Q: What does r2SCAN give for Y4Al (I4/m)?
A: The electric field gradient V_zz at Y is 0.92 ×10²¹ V/m², the η_Q(Y) is 0.79, the electric field gradient V_zz at Al is 0.44 ×10²¹ V/m², the magnitude of the Al quadrupole coupling constant is 1.56 MHz and the highest ν_NQR(Al) is 0.467 MHz.

Q: What does r²SCAN+rVV10 with HSE06 band edges give for SrMg2N2(10-11) covered by NbAs(001) (remark: this method failed a lab check: a barrier's change between two metals on one substrate)?
A: The n-type Schottky barrier height is 2.40 eV and the p-type Schottky barrier height is 0.55 eV.

Task: estimate the r2SCAN result for IrPt3Zn4 (P4/mmm).
Answer: electric field gradient V_zz at Ir 11.6 ×10²¹ V/m², η_Q(Ir) 0.00, magnitude of the Ir quadrupole coupling constant 230 MHz and highest ν_NQR(Ir) 115 MHz

Q: What does GW (G0W0@r²SCAN) give for Cu3VO4 (I-42m)?
A: The calculated lowest direct bandgap is 1.25 eV, the calculated SOC-corrected band gap is 1.10 eV and the calculated smallest same-k valence-to-conduction gap with SOC is 1.24 eV.
Experiment gives it an optical gap of 1.17 eV (roughly, at an unstated temperature, by diffuse reflectance, on a powder).

Q: What does r2SCAN give for the Ti 2p core level of FeTi4S8 (C2/m) (reference: titanium, in space group 194)?
A: The binding energy E_B (E_F = 0) is 454.34 eV, the BE shift is 0.54 eV, the initial-state shift is 1.30 eV and the core-hole screening contribution to the binding energy shift is -0.77 eV.

Task: estimate the r²SCAN+rVV10 result for PaSe4Br6 (P-1).
Answer: VB1–VB2 splitting in the spin channel of the VBM 1.34 eV

Task: estimate the r2SCAN result for a vacancy of O next to a vacancy of O in theta-Al2O3 (C2/m).
Answer: (0/+2) transition level above the valence band 2.56 eV and (-1/0) acceptor level above the valence band 5.47 eV

Task: estimate the r2SCAN result for Mo3Zn2N (P4_132).
Answer: lowest plasmon frequency 17.22 eV

Task: estimate the r2SCAN result for Hf2Ir2Au (P4/mbm).
Answer: electric field gradient V_zz at Ir 9.07 ×10²¹ V/m² and η_Q(Ir) 0.37

Task: estimate the r²SCAN+rVV10 result for CaY2P (R-3m).
Answer: electric field gradient V_zz at Ca -1.33 ×10²¹ V/m², magnitude of the Ca quadrupole coupling constant 1.31 MHz, highest ν_NQR(Ca) 0.281 MHz, electric field gradient V_zz at Y 0.13 ×10²¹ V/m² and electric field gradient V_zz at P 1.19 ×10²¹ V/m²

Task: estimate the r2SCAN result for Hf2Pt9Zn (P4/mmm).
Answer: electric field gradient V_zz at Hf -1.15 ×10²¹ V/m², magnitude of the Hf quadrupole coupling constant 93.9 MHz and highest ν_NQR(Hf) 20.1 MHz

Q: What does r²SCAN with HSE06 band edges give for C on Y's site in cubic Y2O3 (Ia-3) (site 24d at 0.28 0 0.25, in the growth that favours it most)?
A: The defect formation energy with E_F halfway between the VBM and CBM is 3.43 eV.

Q: What does r2SCAN give for Sr6NiAu2 (R-3)?
A: The electric field gradient V_zz at Au is -2.39 ×10²¹ V/m², the η_Q(Au) is 0.00, the magnitude of the Au quadrupole coupling constant is 31.6 MHz and the highest ν_NQR(Au) is 15.8 MHz.

Q: What does optB86b-vdW give for cubic LiI?
A: The frequency of the q = 0 transverse optical mode is 151 1/cm.
As measured, it has a zone-centre TO phonon of 144 cm⁻¹ (NaCl structure).

Task: estimate the r²SCAN+rVV10 with HSE06 band edges result for Cu(001) on top of LiTaO3(11−20).
Answer: n-type Schottky barrier height 1.21 eV

Task: estimate the r²SCAN + SOC result for Sc4Co2Pd (R-3m).
Answer: MAE per unit volume 0.016 MJ/m³ and magneto-crystalline anisotropy energy E_MCA 0.0060 meV per magnetic atom

Task: estimate the r2SCAN result for Zr3Fe (C2/m).
Answer: slowest spin-wave velocity v_sw 19 km/s

Q: What does HSE06 give for Cu_{i} in a-Al0.4286O0.4286N0.1429 (avg. over sites) (remark: this method missed its lab check in oxides; a learned potential made the glass; often inside a band)?
A: The vertical CTL (+1 → +2) vs. VBM is -0.43 eV and the +1 → +2 charge transition level below the conduction band bottom, atoms fixed in the relaxed structure of charge state +1 is 5.13 eV.

Q: What does r²SCAN+rVV10 give for Ba2CaRh (Immm)?
A: The magnitude of the Ca quadrupole coupling constant is 4.40 MHz, the highest ν_NQR(Ca) is 0.943 MHz, the electric field gradient V_zz at Rh is 4.30 ×10²¹ V/m² and the η_Q(Rh) is 0.11.

Q: What does r2SCAN give for Pt2AgIn (P4/mmm)?
A: The electric field gradient V_zz at Pt is -15.6 ×10²¹ V/m² and the η_Q(Pt) is 0.82.

Task: estimate the GW (G0W0@r²SCAN) result for ordered AgGaSe0.5S1.5 (C2).
Answer: calculated band gap 2.32 eV

Task: estimate the G0W0@HSE06 result for Pb2V2O5(SeO3)2 (P-1) (structure from r2SCAN relaxation).
Answer: calculated lowest direct bandgap 4.34 eV

Q: What does r²SCAN + SOC give for Cs2CrCl4 (Cmce)?
A: The orbital contribution to the Cr magnetic moment with spins oriented along the c axis is -0.018 μB and the Cr orbital moment for magnetization along the b axis is -0.018 μB.

Q: What does r2SCAN give for SrLa2Y (R-3m)?
A: The electric field gradient V_zz at Sr is -6.60 ×10²¹ V/m², the η_Q(Sr) is 0.00, the magnitude of the Sr quadrupole coupling constant is 48.7 MHz, the highest ν_NQR(Sr) is 8.12 MHz, the electric field gradient V_zz at La is -1.42 ×10²¹ V/m² and the η_Q(La) is 0.00.

Q: What does r²SCAN with HSE06 band edges give for Mn_{Mg} in Mg3TeO6 (R-3) (at the chemical potential limit most favorable to the defect)?
A: The defect formation energy with E_F halfway between the VBM and CBM is 0.55 eV.

Q: What does r²SCAN with HSE06 band edges give for S on F's site in ZnTaO3F (P-1) (in the growth that favours it most) (remark: further charges may be stable)?
A: The energy of formation for net charge +1 with the electron chemical potential at the VBM is 0.17 eV.

Task: estimate the r2SCAN result for the 193Ir Mössbauer spectrum of La2RhIrGe2 (Pmc2_1).
Answer: Ir quadrupole splitting 3.96 mm/s, electric field gradient V_zz at Ir 25.6 ×10²¹ V/m² and η_Q(Ir) 0.09

Task: estimate the r2SCAN result for HfVCu2Ge4 (P4mm).
Answer: Θ_CW 1.9 K

Q: What does r2SCAN give for La2VPt3Si4 (P-4m2)?
A: The magnitude of the V quadrupole coupling constant is 0.198 MHz and the highest ν_NQR(V) is 0.042 MHz.

Q: What does r2SCAN give for Rb4NpO6 (R-3c)?
A: The VB1–VB2 splitting in the spin channel of the VBM is 0.00 eV.

Q: What does r2SCAN give for Ca8ZnIn2 (Immm)?
A: The magnitude of the In quadrupole coupling constant is 116 MHz and the highest ν_NQR(In) is 18.9 MHz.

Q: What does HSE06 give for Rb3Ba2CeO6 (C2/m)?
A: The calculated band gap is 0.56 eV.